DFT results

Within SevenNet-0 (machine-learned potential), TiNi4Cu [F-43m] is found to have a B$_0$ of 183 GPa.
β-copper aluminum dioxide was studied in HSE, where its enthalpy of formation equals -2.0 eV/atom.
InGa$_4$As$_2$Sb$_3$ [R3m, no. 160] (under uniaxial strain of -1.5% in the [0001] direction) was studied in r2SCAN+SOC, where its DOS within ~0.2 eV of E$_F$ equals 0.018 states/eV per atom.
K2NiF4-type Ca2SiO4 [I4/mmm] was studied in TM, where its enthalpy of formation equals -3.1 eV/atom. Experimentally, Ca2SiO4 (β (larnite), P21/c) has a formation enthalpy of -2255 kJ/mol (298.15 K).
Within r2SCAN+SOC, Mg$_2$Sc$_2$Cu$_3$Zn [P-4m2, no. 115] is found to have an enthalpy of formation of -0.2 eV/atom.
In$_4$BiSb$_3$ [I4mm, no. 107] (under 1 GPa pressure) was studied in MACE-MPA-0 (machine-learned potential) (remark: without LO-TO splitting), where its top zone-centre optical mode equals 141 1/cm.
Ga$_4$PAs$_2$Sb [Amm2, no. 38] was studied in GGA-PBEsol, where its mean atomic volume equals 23 Å^3/atom.
Within r²SCAN, Ba2SrInC [P4/mmm] is found to have a ρ$_{0λ}$ along c of 12.27 10⁻¹⁶ Ω m².
Within HSEsol, IrNi2GaB [P4/mmm] (remark: without LO-TO splitting) is found to have a top zone-centre optical mode of 736 1/cm.
Within PET-OMat-S (machine-learned potential), WRuNi2 [P4/mmm] is found to have a mean atomic volume of 13 Å^3/atom.
Hf2GaN [R-3m] was studied in r²SCAN, where its mean atomic volume equals 15 Å^3/atom.
Within HSE, Sr$_2$CdH$_6$ [Fm-3m, no. 225] (at the lattice parameters of Ba$_2$CdH$_6$) is found to have a calculated direct gap E$_g$,dir of 2.015 eV.
Within HSE06+D3(BJ), HfZr$_2$S$_3$Se$_3$ [P3m1, no. 156] is found to have an effective mass of electrons of 0.54 m₀.
Within r²SCAN, Rb$_2$ZrCl$_4$Br$_2$ [I4/m, no. 87] (remark: doubtful) is found to have a harmonic average of the effective mass of holes over crystal directions of 1.992 m₀.
TiRhAg$_2$ [I4/mmm, no. 139] (under 4.5 GPa pressure) was studied in rev-vdW-DF2 (remark: without LO-TO splitting), where its top zone-centre optical mode equals 240 1/cm.
IrAg7 [Fm-3m] (+1.5% biaxial strain in the (001) plane) was studied in CHGNet 0.3.0 (machine-learned potential), where its mean atomic volume equals 17 Å^3/atom.
Cu2HgGeSe2Te2 [Fmm2] was studied in PET-OMAD-S (machine-learned potential), where its min. optical phonon freq. at Γ (imag. as negative) equals 29.55 1/cm.
YIrP$_2$ [I-4m2, no. 119] was studied in DFT-LDA, where its mean atomic volume equals 18 Å^3/atom.
Within PET-OMAD-S (machine-learned potential), anhydrous magnesium sulfate (MgSO$_4$) [I4$_1$/amd, no. 141] is found to have a mean atomic volume of 10 Å^3/atom. Experiment gives MgSO4 (Pnma) a volume of 11.39 Å³/atom (300 K, diffraction).
Within PET-OMat-S (machine-learned potential), KCaI$_2$Br [P1, no. 1] is found to have a transverse elastic wave velocity in the polycrystal of 1.144 km s⁻¹ and an elastic Debye temperature θ$_D$ of 108.6 K.
Within PET-MAD-S 1.6 (machine-learned potential), Ga2SnTe [I-42d] is found to have a Hill shear modulus of 22.26 GPa, an isotropic Young's modulus in the Voigt–Reuss–Hill (VRH) scheme of 56.30 GPa, a second-order elastic constant C$_{11}$ of 57.89 GPa, a second-order elastic constant C$_{12}$ of 30.10 GPa, a second-order elastic constant C$_{13}$ of 29.90 GPa and a second-order elastic constant C$_{33}$ of 63.83 GPa.
Sr$_2$PtAl [R3m, no. 160] (under uniaxial strain of +2% in the [11-20] direction) was studied in MACE-MPA-0 (machine-learned potential), where its min. optical phonon freq. at Γ (imag. as negative) equals 73.10 1/cm.
Sc$_2$BiGaO [P4/mmm, no. 123] was studied in RPA@r2SCAN (remark: doubtful: the cell and its end members may not have kept one structure), where its ΔH$_{mix}$ relative to Sc$_3$GaO (Pm-3m) and Bi$_3$GaO (Pm-3m) equals 5.227 meV per atom.
Within GGA-PBEsol, Pt$_2$AgAu [P2/m, no. 10] ((001) biaxial strain, ε = +1%) is found to have a mean atomic volume of 16 Å^3/atom.
SrCaNi$_2$Si$_2$ [P4mm, no. 99] was studied in PET-OMat-S (machine-learned potential) (remark: doubtful: it relaxed to a cell whose proportions differ from the given one's by over 8%), where its mean atomic volume equals 21 Å^3/atom.
Within DFT-LDA, CdAl$_4$As$_4$Se [R3m, no. 160] (remark: doubtful: it includes the strain energy of another functional's geometry) is found to have an enthalpy of formation of -0.5 eV/atom.
Within HSE, LaPdSb [F-43m, no. 216] is found to have an enthalpy of formation of -1.4 eV/atom.
Within PET-OMAD-S (machine-learned potential), Cd7S2Se3Te2 [R3m] is found to have a Hill shear modulus of 13.98 GPa, an isotropic Young's modulus in the Voigt–Reuss–Hill (VRH) scheme of 38.30 GPa, a second-order elastic constant C$_{11}$ of 72.23 GPa, a second-order elastic constant C$_{12}$ of 38.95 GPa, a second-order elastic constant C$_{13}$ of 35.21 GPa and a second-order elastic constant C$_{33}$ of 79.45 GPa.
Within r2SCAN+rVV10, Ba$_4$Cd$_2$Sb$_3$P [Cm, no. 8] is found to have a mean atomic volume of 36 Å^3/atom.
Ga$_3$AlBP$_5$ [Imm2, no. 44] was studied in GGA-PBEsol, where its harmonic average of the effective mass of holes over crystal directions equals 0.252 m₀, its Hill shear modulus equals 58.46 GPa, its isotropic Young's modulus in the Voigt–Reuss–Hill (VRH) scheme equals 145.8 GPa, its Hill-averaged Poisson ratio equals 0.247 and its estimated Vickers hardness (empirical correlation) equals 8.827 GPa.
MgZnSn2P3Sb [P1] was studied in PET-OMAD-S (machine-learned potential), where its enthalpy of formation equals -0.2 eV/atom.
Within HSEsol, Cr$_2$Mn$_3$Al [P4/mmm, no. 123] ((001) biaxial strain, ε = +3%) is found to have a min. optical phonon freq. at Γ (imag. as negative) of 101.6 1/cm.